{"formula": "pyrochlore Tb2Sn2O7", "xc": "r²SCAN", "V/N [Å3/atom]": 13}
{"formula": "Hg11Cd12FeO24", "sg": "C2/m", "xc": "r²SCAN", "formation energy from the elements [eV atom⁻¹]": -0.9}
{"formula": "SrV2O6(001) slab", "sg": "Pnma", "xc": "r²SCAN", "surface energy σ [J/m²]": 0.5}
{"formula": "Ca7AlRu16O48", "sg": "Cm", "xc": "r²SCAN", "crystal density [g/cm3]": 5.06, "E_compound − E_competing phases [meV atom⁻¹]": 45, "cohesion energy [eV atom⁻¹]": 5.17}
{"formula": "SnGe2O6", "sg": "Ibam", "xc": "r²SCAN", "V/N [Å3/atom]": 17}
{"formula": "MgTeO4", "sg": "P21/c", "xc": "HSE", "calculated direct band gap [eV]": 3.30}
{"formula": "Sc6Mg2O", "sg": "Fm-3m", "xc": "r²SCAN", "modulus of rigidity [GPa]": 44, "tensile modulus [GPa]": 107}
{"formula": "BaSr2Sn3O9", "sg": "C2", "case": "neutral V_O", "xc": "r²SCAN", "vacancy-induced Δμ_tot [Bohr magnetons]": 0.00}
{"formula": "Ta5Si3N(11-21) slab", "sg": "P63/mcm", "xc": "GGA-PBEsol", "surface energy σ [J/m²]": 2.5}
{"formula": "Na2Fe(SO4)F3", "sg": "P21/m", "case": "neutral V_Fe", "xc": "r2SCAN+U", "vacancy-induced Δμ_tot [Bohr magnetons]": 4}
{"formula": "La3MgO(111) slab", "sg": "Pm-3m", "xc": "r2SCAN+rVV10", "E_vac − E_F [eV]": 3.3}
{"formula": "Ba8Ca7CdMo8F56(10-1) slab", "sg": "P1", "xc": "r2SCAN+U", "surface energy σ [J/m²]": 0.5}
{"formula": "ErAsSe", "sg": "Pnma", "case": "neutral V_Se", "xc": "r²SCAN", "remark": "4f moments left out", "vacancy-induced Δμ_tot [Bohr magnetons]": 0.00}
{"formula": "ferropseudobrookite (FeTi2O5)", "case": "(110) surface plane", "xc": "r²SCAN", "H2O adsorption energy (r2SCAN) [eV]": -0.85, "NH3 adsorption energy (r2SCAN) [eV]": -1.07, "E_ads(H2O) − E_ads(NH3) (r2SCAN) [eV]": 0.21}
{"formula": "Pd2TlIn2", "sg": "P-3m1", "xc": "RPBE", "remark": "relaxed again to a volume 8% larger than its try's", "RPBE ΔE_ads(*H) [eV]": 0.25}
{"formula": "Be2AlO2N", "sg": "Cmc21", "xc": "HSE", "calculated direct band gap [eV]": 7.00, "crystal density [g/cm3]": 3.17, "E_compound − E_competing phases [meV atom⁻¹]": 98}
{"formula": "α′-Ga2S3", "sg": "Cc", "xc": "HSE", "V/N [Å3/atom]": 22, "lab value": "volume 21.34 Å³/atom (294 K, diffraction)"}
{"formula": "Li23TlNb8O32", "sg": "Cm", "xc": "HSE", "total magnetic moment per atom [μB/atom]": 0.0}
{"formula": "zircon-type YPO4", "xc": "r²SCAN", "formation energy from the elements [eV atom⁻¹]": -3.3}
{"formula": "Hf2B3", "sg": "Cmcm", "xc": "r2SCAN+rVV10", "formation energy from the elements [eV atom⁻¹]": -1.0}
{"formula": "Hg2BeTe3", "sg": "Cmc21", "case": "N_i", "xc": "r2SCAN+rVV10", "remark": "may include the filling of a band", "binding energy of a single interstitial N atom [eV]": -1.74}
{"formula": "NiRuGa2(211) slab", "sg": "P4/mmm", "case": "treated as non-magnetic", "xc": "r²SCAN", "E_vac − E_F [eV]": 4.6}
{"formula": "Sc2AsS(10-11) slab", "sg": "P63/mmc", "xc": "r²SCAN", "surface energy σ [J/m²]": 1.1}
{"formula": "La2SnSb", "sg": "Cmcm", "case": "(010) surface", "xc": "r²SCAN", "E_vac − E_F [eV]": 3.8}
{"formula": "Ba2TbNbO6", "sg": "I4/m", "xc": "r²SCAN", "V/N [Å3/atom]": 15, "lab value": "volume 15.19 Å³/atom (diffraction)"}
{"formula": "Sc2Co3Ge5(010) slab", "sg": "Cmc21", "case": "treated as non-magnetic", "xc": "r²SCAN", "E_vac − E_F [eV]": 4.5}
{"formula": "chalcopyrite ZnSiP2", "xc": "the study of doping limits (r2SCAN, against HSE06's band edges)", "p-type Fermi level limit above E_v [eV]": -0.08, "E_C − E_F at the n-type doping limit [eV]": -0.07}
{"formula": "VFe3Si2(100) slab", "sg": "C2/m", "xc": "r²SCAN", "E_vac − E_F [eV]": 4.5}
{"formula": "CaRe2O8", "sg": "P-3m1", "xc": "r2SCAN+rVV10", "V/N [Å3/atom]": 15}
{"formula": "Rb2U2O7", "sg": "P21/c", "xc": "r²SCAN", "crystal density [g/cm3]": 6.41, "E_compound − E_competing phases [meV atom⁻¹]": 12, "cohesion energy [eV atom⁻¹]": 5.99}
{"formula": "ZrCo2Si2", "sg": "I4/mmm", "xc": "r²SCAN", "elongation of the Wulff polyhedron": 1, "flatness of the equilibrium crystal habit": 1.296, "Wulff area ratio A_{hkl}/A_total for the dominant form [%]": 41, "average surface energy of the equilibrium crystal shape [J/m²]": 2.33, "energy of formation for a particle 5 nanometres in size [eV atom⁻¹]": -0.497, "Wadell sphericity of the Wulff polyhedron": 0.94}
{"formula": "Nd3Te2(101) slab", "sg": "Pnma", "xc": "r²SCAN", "surface energy σ [J/m²]": 0.8}